## TaRe (Fd-3m)
r²SCAN results
net moment: 0.00 μB/atom

## half-Heusler TiRhSb
r2SCAN+rVV10 results
shear modulus: 63 GPa
Young's modulus: 167 GPa

## vanadium(III) oxyfluoride (VOF) (Pna2_1)
r²SCAN results
energy of formation: -2.91 eV/atom

## delafossite AgScO2
r2SCAN+rVV10 results
shear modulus: 38 GPa
Young's modulus: 105 GPa

## Rb2CaOsO6 (Fm-3m)
GGA-PBE results
theoretical band gap: 1.02 eV

## NaMoSe2 (P-1)
r²SCAN results
volume: 20.1 Å³/atom

## La2GeI2 (R-3m)
r²SCAN results
energy of formation: -1.51 eV/atom

## RbMn3CrO8 (P-3m1)
r2SCAN+rVV10 results
theoretical band gap: 1.33 eV

## Pb(OH)4 (I41)
r2SCAN+rVV10 results
net moment: 0.00 μB/atom

## CsSb4O6I (P6/mmm)
r2SCAN+rVV10 results
net moment: 0.00 μB/atom

## RbNaCdO2 (Pnma)
r²SCAN results
electronic permittivity by r2SCAN: 3.63

## LuRh(BO3)2 (R-3)
HSE results
theoretical band gap: 3.87 eV

## YCo5P3 (Cmcm)
r²SCAN results
energy of formation: -0.70 eV/atom

## Li4SrCaSi2 (R-3m)
r2SCAN+rVV10 results
volume: 18.6 Å³/atom

## LaMn3Ni2 (P6/mmm)
r²SCAN results
volume: 16.8 Å³/atom

## sodium hexabromorhenate(IV) (Na2ReBr6) (Fm-3m)
r2SCAN+rVV10 results
largest atomic moment: 1.94 μB
magnetisation: 0.00 T
lead of parallel spins over the best other order: -29 meV per magnetic atom

## WOsSi (F-43m)
r2SCAN+rVV10 results
density: 13.50 g/cm³
cohesive energy: 7.42 eV/atom
states at Fermi level: 0.071 per eV per atom

## α-manganous sulfide (Fm-3m)
r²SCAN results
volume: 17.3 Å³/atom
measured: volume 17.82 Å³/atom (diffraction)

## TiFe2SiB (Cmcm)
r²SCAN results
density: 5.50 g/cm³
energy above competing phases: 391 meV/atom
cohesive energy: 5.20 eV/atom
states at Fermi level: 0.50 per eV per atom

## K2OsCl4F2 (I4/mmm)
r2SCAN+rVV10 results
volume: 22.5 Å³/atom

## PbCrO3 (R3c)
r2SCAN+U+rVV10 results
theoretical band gap: 0.00 eV

## TiBAsO6 (P2)
HSE results
net moment: 0.00 μB/atom

## MoF3 (Pnma)
HSE results
largest atomic moment: 1.44 μB
magnetisation: 0.00 T
measured: MoF3 (rhombohedral VF3 type, R-3c): ordered moment 3 μB (for Mo, approximate, neutron diffraction)

## Fe2NiAl (P4_2/mmc)
r²SCAN results
net moment: 1.37 μB/atom
measured: Fe2NiAl (inverse Heusler, Hg2CuTi type, F-43m): saturation moment per atom 1.115 μB (SQUID magnetometry)